First-principles data

1. LaPdAs [P63/mmc]: PBEsol theoretical VBM–CBM gap 0.00 eV
2. Zn11SiSb9As [No. 1], temperature: 300: r²SCAN maximum directional lattice thermal conductivity at 300 K from the Boltzmann transport equation with r2SCAN 1.84 W m-1 K-1, direction-averaged phonon thermal conductivity of the isotopically pure crystal at 300 K from the Boltzmann transport equation with r2SCAN 1.65 W m-1 K-1, four-phonon contribution to the total scattering rate of heat-carrying phonons at 300 K (BTE, r2SCAN) 8.9 %, mean free path above which phonons carry half of the heat at 300 K (Boltzmann transport, r²SCAN) 99.5 nm, lattice contribution to the thermal conductivity along a at 300 K (Boltzmann transport, r2SCAN functional) 1.76 W m-1 K-1, lattice thermal conductivity along the b axis at 300 K (BTE, r2SCAN) 1.66 W m-1 K-1
3. GaAlSb2 [P-4m2], (112) surface: r²SCAN surface energy γ 0.61 J m-2
4. Fe6Ge16Si3 [R-3m]: r²SCAN (remark: the magnetic order is undecided) magnetic moment 0.51 μB per atom
5. In2GeTe [No. 122]: HSE06+D3 theoretical VBM–CBM gap 0.65 eV
6. Mn2NiBe [P4/nmm]: r²SCAN shear modulus G 53 GPa, Young's modulus 136 GPa
7. Ba3SnS [Pnma]: HSEsol theoretical VBM–CBM gap 1.05 eV
8. Cs2HgSnTe4 [No. 70]: DD-r²SCANH with spin-orbit coupling theoretical VBM–CBM gap 1.60 eV
9. Sc4Pt3AuHg4 [No. 99]: r²SCAN compression modulus 120 GPa
10. PbBi3Sb6 [R3m]: r²SCAN+rVV10 magnetic moment 0.00 μB per atom
11. Ag2Ga2Te3Se [No. 5]: r²SCAN+rVV10 mass density 5.92 g/cm3, energy relative to competing phases 9 meV/atom, cohesive energy (E_coh) 3.17 eV per atom
12. BaLaAg2O4 [No. 123], (1 0 2)-oriented surface: r²SCAN surface energy γ 0.62 J m-2
13. Be2NiO3 [No. 115]: r²SCAN compression modulus 222 GPa
14. Sc4AsSe4 [No. 87], (0 0 1)-oriented surface: r²SCAN work function Φ 3.79 eV
15. AuAlGeTe4 [No. 82]: r²SCAN with spin-orbit coupling r²SCAN spin-splitting energy ΔE at the VBM 14 meV, linear-in-k spin-splitting parameter of the valence band edge from r²SCAN 0.64 eV Å, Rashba character of the spin texture around the valence band maximum in r²SCAN 0.00 %, spin splitting at the bottom of the conduction band with the r2SCAN meta-GGA 0.000 meV, CBM k-linear spin-splitting strength (r2SCAN+SOC) 0.16 eV Å
16. CaSiTeO6 [P312], temperature: 300: r²SCAN maximum directional lattice thermal conductivity at 300 K from the Boltzmann transport equation with r2SCAN 17.19 W m-1 K-1, direction-averaged phonon thermal conductivity of the isotopically pure crystal at 300 K from the Boltzmann transport equation with r2SCAN 13.80 W m-1 K-1, four-phonon contribution to the total scattering rate of heat-carrying phonons at 300 K (BTE, r2SCAN) 3.0 %, mean free path above which phonons carry half of the heat at 300 K (Boltzmann transport, r²SCAN) 46.4 nm, lattice contribution to the thermal conductivity along a at 300 K (Boltzmann transport, r2SCAN functional) 17.19 W m-1 K-1, lattice thermal conductivity along the b axis at 300 K (BTE, r2SCAN) 17.19 W m-1 K-1
17. Mn2Fe3Ni3 [No. 166], start: PBEsol: G0W0@PBEsol inelastic lifetime τ of 2 eV electrons from PBEsol-based G0W0 2.8 fs, electron λ_inel (2 eV, G₀W₀ on PBEsol) 0.7 nm, hole lifetime at 2 eV (G0W0 on PBEsol) 2.9 fs, PBEsol+G₀W₀ inelastic mean free path (IMFP) of 2 eV holes 0.4 nm, electron λ_inel (5 eV, G₀W₀ on PBEsol) 0.9 nm, λ_maj/λ_min for 2 eV electrons (G0W0/PBEsol) 35.0
18. delafossite copper indium oxide [No. 166]: r²SCAN+U magnetic moment 0.00 μB per atom
19. Bi4Sn3Te4 [No. 166]: r²SCAN+rVV10 mass density 7.79 g/cm3, energy relative to competing phases 28 meV/atom, cohesive energy (E_coh) 2.95 eV per atom, total density of states (TDOS) at EF 0.54 per eV per atom
20. Cu2SiC2O2F6 [No. 147], (0001)-oriented surface: r²SCAN+U+rVV10 ionization energy 6.79 eV
21. Zn4Ge3Se10 [No. 122]: r²SCAN+rVV10 compression modulus 46 GPa
22. tungsten monoboride [No. 194]: r²SCAN shear modulus G 124 GPa, Young's modulus 329 GPa [observed: WB (β, orthorhombic Bf CrB-type, Cmcm): Young's modulus 608 GPa]
23. barium zirconium silicate [No. 188]: r²SCAN shear modulus G 51 GPa, Young's modulus 133 GPa
24. carobbiite (potassium fluoride): HSE06 theoretical VBM–CBM gap 8.26 eV [observed: optical gap 9.8 eV (lowest absorption peak)]
25. BaNiF6 [R-3m]: HSE06 theoretical VBM–CBM gap 4.07 eV
26. CoRhSi4 [I41/amd]: phonons alone in r²SCAN, at 300 K mean free path of conduction electrons at 300 K with the r2SCAN meta-GGA 6.6 nm
27. Co4RuBe20Al4Si [R3m]: Meep, on r²SCAN with the gap of HSE06 wire-grid polarisation extinction ratio for 365 nm light 61.3 dB, transmittance of the wire-grid polariser at a wavelength of 365 nm 59 %
28. Ra2SrMoO6 [No. 148]: r²SCAN+U mass density 7.44 g/cm3, energy relative to competing phases -59 meV/atom
29. CsMoOBr3F2 [No. 2], (1 -1 0)-oriented surface: r²SCAN+rVV10 (remark: perhaps lowered by a distortion) surface energy γ 0.09 J m-2
30. half-Heusler LaPdBi, temperature: 300, mass of: La, mass: 227.0: Boltzmann equation in the hybrid HSE06, with La's mass set to 227 average κL at 300 K (HSE06 BTE, one element's mass modified) 3.74 W m-1 K-1, κL along the highest-κL direction with one element's mass modified (BTE, HSE06, 300 K) 3.74 W m-1 K-1, smallest eigenvalue of κ_lat (HSE06, phonon BTE, T = 300 K, one element's mass altered) 3.74 W m-1 K-1, κph along the most conductive direction divided by κph along the least conductive at 300 K (Peierls–Boltzmann equation, HSE06, one element's mass artificially changed) 1.00, average κL without isotope scattering at 300 K (HSE06 BTE, one element's mass modified) 3.79 W m-1 K-1, phonon ⟨Γ/ω⟩ at 300 K (HSE06, BTE, modified mass for one element) 1.10 %
31. ZnGa2SnN4 [I-4], temperature: 300, grain: 20: Boltzmann equation in PET-MAD, on a structure that the potential relaxed and DFT didn't mean phonon thermal conductivity κph at 300 K and 20 nm grain size from the Boltzmann transport equation with a machine-learned interatomic potential 8.97 W m-1 K-1
32. Hf2N2Te [No. 164]: r²SCAN magnetic moment 0.00 μB per atom